Calculated properties

[r2SCAN] Nb2La2SiO9 [C2/m]: heat of formation = -3.3 eV per atom
[r2SCAN] Au2GeS3 [Imm2]: R(589 nm) = 27.35 %, index of refraction at 589 nm = 2.766, k (589 nm) = 1.023, index of refraction at 193 nm = 2.240, k (193 nm) = 1.484
[HSE06] Al5Cu2NiIr2 [Cm] (remark: doubtful: it includes the strain energy of another functional's geometry): heat of formation = -0.6 eV per atom
[r2SCAN] Zn2MgO3 [P3m1], +2.4% uniaxial deformation along [11-20] (remark: without LO-TO splitting): ω_max(Γ) = 625 cm^-1
[rev-vdW-DF2] Sn3ZrSe6Te2 [P3m1]: atomic volume = 28 Å³ per atom
[r2SCAN] SrAg2Se2 [C2/c]: atomic volume = 26 Å³ per atom
[HSE12s] PtTe2 [P-3m1], +2% biaxial strain in the (0001) plane: DOS within ~0.2 eV of E_F = 0.324 states/eV per atom, mean magnitude of the group velocity on the Fermi surface = 5.391 10⁵ m/s
[evGW@r2SCAN] 1T-hafnium diselenide, shear strain of +2.25% between the [11-20] and [1-100] directions: calculated energy gap = 1.5 eV [experimental value: unstrained HfSe2 (P-3m1): band gap 1.1 eV]
[SOGGA11-X] MnNa2F6 [P-31m]: calculated energy gap = 7.9 eV
[HSE06+D3] C6H6N4O2 [P-1], P = 6 GPa: calculated minimum direct band gap = 3.764 eV
[PET-OMAD-S+D3(BJ) (machine-learned potential)] Li2SiTe3 [Imm2]: heat of formation = -0.4 eV per atom
[PBEsol] Al3ScBa2O8 [P3] (remark: without LO-TO splitting): ω_max(Γ) = 950 cm^-1
[SevenNet-0 (machine-learned potential)] CoFe2B2 [Immm]: atomic volume = 9 Å³ per atom
[HSE06+D3(BJ)] VMo3S7Te [Pm] (remark: doubtful: it includes the strain energy of another functional's geometry): heat of formation = -0.9 eV per atom
[r2SCAN] Na2AuGaF6 [C2/m], -1% biaxial strain in the (100) plane (remark: doubtful): harmonic mean of the directional hole effective masses = 4.836 m₀
[TASK] C6I2N4Te2 [P2_1/c], P = 6 GPa: calculated energy gap = 0.0 eV